| Crystal | Symmetry | Case | Theory | Remark | Result | measured |
|---|---|---|---|---|---|---|
| As2P2Zn4Zr | P4/mmm | - | rev-vdW-DF2 | doubtful: it includes the strain energy of another functional's geometry | formation energy -0.27 eV per atom | - |
| CN2NbW2 | P3m1 | - | PET-OMat-S (machine-learned potential) | - | C44 10.75 GPa; Voigt-Reuss-Hill Poisson ratio ν_VRH 0.440 | - |
| Al2LaS6Y | R32 | ε_biax = +2.4% in the (0001) plane, all other strains zero | HSE06@PBE | - | calculated minimum direct band gap 2.342 eV | - |
| pyrochroite H2MnO2 | - | - | r2SCAN+rVV10 | not the ground state | C44 28.84 GPa; maximum local spin moment 4.566 Bohr magnetons; Voigt-Reuss-Hill Poisson ratio ν_VRH 0.256 | ordered moment = 4.95 μB (for Mn, at a low temperature) |
| Ba2IrO6Ta | P4/mmm | - | LDA | doubtful: it includes the strain energy of another functional's geometry | formation energy -2.69 eV per atom | - |
| CuPt-ordered InP0.5As0.5 | - | biaxially strained by -2% in the (0001) plane | PBEsol | - | energy relative to the unstrained structure 9.523 meV/atom; average of the two in-plane principal stresses (tension taken as positive) -2.734 GPa | - |
| ordered W0.5Mo0.5Se0.25Te1.75 | P3m1 | biaxially strained by +2% in the (0001) plane | rev-vdW-DF2 | - | average of the two in-plane principal stresses (tension taken as positive) 2.961 GPa | - |
| Fe7Pd | Cmmm | [100] axis strained uniaxially by +2% | PBE | - | average DOS within approximately ±0.2 eV of the Fermi level 0.939 states/eV per atom; spin polarization near the Fermi level -0.52 %; maximum local spin moment 2.697 Bohr magnetons; energy relative to the unstrained structure 1.108 meV/atom; applied uniaxial stress (σ > 0 for tension) 1.237 GPa | - |
| Si8Ti3W | Amm2 | - | PBEsol | - | formation energy -0.51 eV per atom | - |
| Pb2HfTiO6 | R3m | - | PBE | - | calculated minimum direct band gap 2.766 eV | - |
| TiReFeNi | P4mm | - | MACE-MPA-0 (machine-learned potential) | without LO-TO splitting | top zone-centre optical mode 223 cm^-1 | - |
| LaO6Pb2Ta | P4/mmm | - | SCAN | doubtful: it includes the strain energy of another functional's geometry | formation energy -2.15 eV per atom | - |
| zincblende Si0.5Ge0.5 | - | - | GW (G0W0@PBE) | - | calculated band gap 1.07 eV | Si0.5Ge0.5 (alloy, amorphous): optical gap = 1.43 eV (film, hydrogenated a-Si,Ge:H, about 50 at.% Ge, magnetron sputtered, Tauc plot) |
| ordered In0.25Ga0.75As | P3m1 | - | r²SCAN | - | harmonic mean of the directional hole effective masses 0.128 m0 | - |
| In4PbSi | R3m | - | PBEsol | - | average DOS within approximately ±0.2 eV of the Fermi level 0.416 states/eV per atom | - |
| GeSb7 | R3m | - | PBE | doubtful | average DOS within approximately ±0.2 eV of the Fermi level 0.318 states/eV per atom | - |
| Sr2MnS4 | I4/mmm | - | PBEsol | - | lattice parameter a 4.537 Å; lattice parameter c 14.76 Å; density 3.918 g cm⁻³; ⟨d_NN⟩ 2.484 Å; shortest Sr nearest-neighbour distance 2.910 Å; longest Sr–neighbour distance in the first coordination sphere 3.221 Å | - |
| niobium metal | Im-3m | biaxially strained by +1% in the (001) plane | SevenNet-l3i5 (machine-learned potential) | - | energy relative to the unstrained structure 2.038 meV/atom; average of the two in-plane principal stresses (tension taken as positive) 1.765 GPa | - |
| ordered Sc0.8Al0.1Ga0.1N | R-3m | - | HSE06 | - | calculated minimum direct band gap 2.317 eV | - |
| Zn2SeTe | R3m | - | r²SCAN | - | calculated band gap 1.08 eV | ZnSe0.5Te0.5 (alloy, F-43m): band gap = 2.12 eV |
| I2Na4Se2Sr | P4/mmm | - | HSE06@PBE | - | calculated band gap 3.09 eV | - |
| ordered Hf0.75Zr0.25O2 | Amm2 | ε_biax = +1.5% in the (001) plane, all other strains zero | PBE | - | calculated minimum direct band gap 4.268 eV | - |
| ordered CsSnCl1.5Br1.5 | P-4m2 | - | PBE+D3 | - | CBM effective mass 0.15 m0 | - |
| Pt3Zn7 | Im-3m | - | PBEsol | - | formation energy -0.22 eV per atom | - |
| MoSeTe | P-6m2 | - | PBE+D3(BJ) | - | calculated minimum direct band gap 0.670 eV | - |
| Mg2SSe5Zn4 | P3m1 | biaxially strained by -0.8% in the (0001) plane | HSE06@PBE | - | calculated minimum direct band gap 2.456 eV | - |
| niobium arsenide | I4_1md | biaxially strained by +1% in the (110) plane | PBEsol | - | lattice parameter a 3.450 Å; lattice parameter c 11.71 Å; density 7.996 g cm⁻³; ⟨d_NN⟩ 2.606 Å; shortest Nb nearest-neighbour distance 2.606 Å; longest Nb–neighbour distance in the first coordination sphere 2.638 Å | unstrained NbAs (tetragonal NbAs-type, I41md): a = 3.452, c = 11.673 Å (300 K, powder XRD); unstrained NbAs (tetragonal, I41md): density = 7.93 g/cm³ |
| GeIn2O7Si | Cm | ε_biax = +3% in the (001) plane, all other strains zero | GW (G0W0@PBE) | - | calculated minimum direct band gap 3.657 eV | - |
| ordered Cd0.4Zn0.6Se0.4Te0.6 | Cm | - | Stillinger-Weber (force field) | without LO-TO splitting | top zone-centre optical mode 302 cm^-1 | - |
| AgCl6Cs2Tl | P4/mmm | - | SevenNet-0 (machine-learned potential) | without LO-TO splitting | top zone-centre optical mode 226 cm^-1 | - |
| zirconium mononitride | P6_3/mmc | relaxed from the NiAs structure type | PBEsol | - | lattice parameter a 3.171 Å; lattice parameter c 5.644 Å; density 7.112 g cm⁻³; ⟨d_NN⟩ 2.311 Å; shortest Zr nearest-neighbor distance 2.311 Å | ZrN (Fm-3m): density = 7.18 g/cm³ |
| FeMnNi3Pd3 | Pmm2 | - | PBEsol | - | longest Pd–neighbour distance in the first coordination sphere 2.657 Å | - |